Calculated properties

A nanosheet of As2SeS2 (+1% in-plane biaxial strain) was studied in HSE, where its calculated E_gap equals 3.0 eV.
Within r²SCAN, wurtzite indium nitride (-4.5% biaxial strain parallel to (10-10), zero out-of-plane strain) is found to have a calculated E_gap of 0.3 eV. Experimentally, unstrained InN (P63mc) has a band gap of 0.71 eV (10 K).
Within HSE, GaIn5N6 (#156) is found to have a calculated E_gap of 0.9 eV.
Within HSE06+D3(BJ), MoSSe (#186) is found to have a calculated E_gap of 1.2 eV. In the lab, MoSSe (Janus 1H monolayer, P3m1) shows an optical gap of 1.75 eV (monolayer, 77 K, photoluminescence).